DFT results

Within DFT (PBEsol), AuCuSnSb [P3m1] is found to have a V/N of 20.7 Å³ per atom.
When HCoO2 (P63/mmc) is measured, the volume is 7.77 Å³/atom (diffraction). HCoO2 [Pnnm] was studied in SevenNet-0 (machine-learned potential), where its V/N equals 8.1 Å³ per atom.
Experiment gives unstrained NbAs (I41md) a volume of 17.39 Å³/atom (diffraction). Within SCAN, niobium monoarsenide [I41md] ((110)-plane biaxial strain: -2%) is found to have a V/N of 16.9 Å³ per atom.
HfTa2Nb4N7 [Cm] was studied in vdW-DF-C09, where its calculated bandgap energy equals 0.00 eV.